Calculated properties

DFT (PBEsol) run on Cu3Au-type NbIr3 finished: unit-cell parameter a = 3.882 Å, density = 19.00 g/cm^3, mean NN distance = 2.745 Å [experiment: a = 3.89 Å (L1_2), density 18.8 g/cm³ (L12)]
MACE-MPA-0 (machine-learned potential) run on AgCuSnSe3 (space group Cm), +1.5% uniaxial strain along [100] finished: energy difference ΔE with respect to the unstrained lattice = 0.900 meV per atom, σ (uniaxial, tension positive) = 0.737 GPa
PET-OMat-S (machine-learned potential) run on vanadium niobium nitride (VNbN2) (space group P-6m2), under biaxial strain of +3% in the (11-20) plane, other dimensions fixed finished: energy difference ΔE with respect to the unstrained lattice = 35.56 meV per atom, ⟨σ∥⟩ (tension positive) = 17.66 GPa
DFT (PBEsol) run on VSi5C6 (space group P-4m2), at 2.5 GPa finished: density of states within about 0.4 eV of the Fermi energy = 0.193 states/eV per atom
DFT (r2SCAN) run on elpasolite Cs2NaYF6 finished: average volume per atom = 18.4 Å3/atom
SevenNet-0 (machine-learned potential) run on InSbS3 (space group C2/m) (remark: doubtful: it includes the strain energy of another functional's geometry) finished: heat of formation = -0.35 eV atom⁻¹
DFT (PBE) run on TaTiC2 (space group P4/mmm) finished: density of states within about 0.2 eV of the Fermi energy = 0.302 states/eV per atom, ⟨vF⟩ = 6.785 10⁵ m/s, GH = 213.1 GPa, Young's modulus E in the Hill approximation = 514.3 GPa, second-order elastic constant C11 = 565.9 GPa, second-order elastic constant C12 = 186.2 GPa
DFT (LDA) run on GeSSe (space group P3m1) finished: average volume per atom = 20.1 Å3/atom
rigid-ion Morse (force field) run on brookite (TiO2), +2.4% isotropic strain within the (001) plane finished: average volume per atom = 11.1 Å3/atom [experiment: unstrained TiO2 (Pbca): volume 10.72 Å³/atom (diffraction)]
PET-OMat-S (machine-learned potential) run on zinc-blende GaAs (space group F-43m) finished: GH = 38.16 GPa, Young's modulus E in the Hill approximation = 94.18 GPa, second-order elastic constant C11 = 95.07 GPa, second-order elastic constant C12 = 41.04 GPa, second-order elastic constant C44 = 48.09 GPa, Voigt-Reuss-Hill Poisson ratio ν_VRH = 0.234 [experiment: shear modulus 46.6 GPa, Young's modulus 117 GPa, C11 118.8 GPa (single crystal, 298 K, adiabatic), C12 53.5 GPa (cubic, single crystal, 298 K), C44 59.4 GPa (zinc blende, 300 K), Poisson's ratio 0.23]
DFT (PBEsol) run on cubic perovskite PbSnO3 (space group Pm-3m) finished: Voigt-Reuss-Hill Poisson ratio ν_VRH = 0.275, longitudinal sound velocity vl (polycrystalline) = 5.505 km s⁻¹, polycrystalline transverse sound velocity = 3.068 km s⁻¹, elastic Debye temperature θD = 426.8 K
DFT (PBEsol) run on WHfCSi (space group R3m) finished: heat of formation = -0.37 eV atom⁻¹
PET-MAD-S 1.6 (machine-learned potential) run on ScZn2Te3F (space group P-6m2) finished: GH = 16.02 GPa, Young's modulus E in the Hill approximation = 44.60 GPa, second-order elastic constant C11 = 100.0 GPa, second-order elastic constant C12 = 65.44 GPa, second-order elastic constant C13 = 42.25 GPa, second-order elastic constant C33 = 116.7 GPa
PET-OMat-S (machine-learned potential) run on manganese chromium phosphide (MnCrP8) (space group C2) finished: GH = 86.38 GPa, Young's modulus E in the Hill approximation = 210.3 GPa
PET-OMAD-S (machine-learned potential) run on Si3Ge7 (space group R3m) finished: average volume per atom = 21.8 Å3/atom
PET-OMat-S (machine-learned potential) run on PtPdTe2S2 (space group P2/m) finished: average volume per atom = 22.9 Å3/atom
DFT (PBEsol) run on niobium vanadium gallium germanide (Nb3V3GaGe) (space group R3) finished: density = 7.964 g/cm^3, mean NN distance = 2.500 Å, unit-cell parameter a = 6.968 Å, unit cell dimension c = 8.538 Å, average distance from the Nb site to its 14 nearest neighbors = 2.867 Å
DFT (PBEsol) run on barium hafnium zirconium oxide (Ba2HfZrO6) (space group P4/mmm) finished: bulk modulus K = 168 GPa
DFT (PBE) run on indium gallium nitride (InGa3N4) (space group P3m1) finished: average volume per atom = 12.8 Å3/atom
DFT (PBEsol) run on GeSi5N8 (space group Pm), -3.6% isotropic strain within the (100) plane finished: εs = 8.6
DFT (r2SCAN) run on lutetium tantalum oxide (LuTaO4) (space group Pc) finished: density = 9.527 g/cm^3, mean NN distance = 1.958 Å, unit-cell parameter a = 5.178 Å, cell length b = 5.109 Å, unit cell dimension c = 5.556 Å, β (conventional cell) = 95.17 deg [experiment: LuTaO4 (phase not stated): density 9.75 g/cm³]
rVV10 run on merenskyite (PdTe2) finished: density of states within about 0.2 eV of the Fermi energy = 0.518 states/eV per atom, ⟨vF⟩ = 6.163 10⁵ m/s
DFT (r2SCAN) run on Hf2Zr2S3Se5, two-dimensional structure finished: VBM depth below vacuum = 6.02 eV
DFT (r2SCAN) run on beta-tin Si finished: average volume per atom = 15.2 Å3/atom [experiment: Si (Fd-3m): volume 20.02 Å³/atom (298 K, diffraction)]
DFT (LDA) run on spherocobaltite (CoCO3) (remark: not the ground state) finished: magnetization M = 0.60 μ_B/atom
DFT (r2SCAN) run on titanium tantalum silicide (Ti3TaSi8) (space group Cm) finished: calculated energy band gap = 0.00 eV
GFN1-xTB (tight binding) run on niobium tungsten molybdenum selenide (NbW2MoSe8) (space group Pmm2), -1.5% isotropic strain within the (010) plane finished: average volume per atom = 18.2 Å3/atom
DFT (LDA) run on CdZn3Se2Te2 (space group Pm) (remark: doubtful) finished: hole conductivity effective mass (directional harmonic mean) = 0.444 m0
hybrid DFT (HSE06) run on Nb2O5 (space group Pbam), +1% uniaxial strain along [010] finished: calculated Eg^dir = 4.074 eV [experiment: unstrained Nb2O5 (orthorhombic, Pbam): band gap 3.5 eV]
GLLB-SC run on tin selenide (SnSe), two-dimensional structure finished: CBM effective mass = 0.10 m0
DFT (PBE) run on Ti2SiGe (space group Pmmm), +1% isotropic strain within the (001) plane (remark: doubtful) finished: energy difference ΔE with respect to the unstrained lattice = 1.960 meV per atom
DFT (PBE) run on VSnS4 (space group Cmmm) finished: density of states within about 0.2 eV of the Fermi energy = 0.361 states/eV per atom, spin polarization ratio near the Fermi energy = 68.97 %, largest single-site spin moment (m_max) = 1.077 Bohr magnetons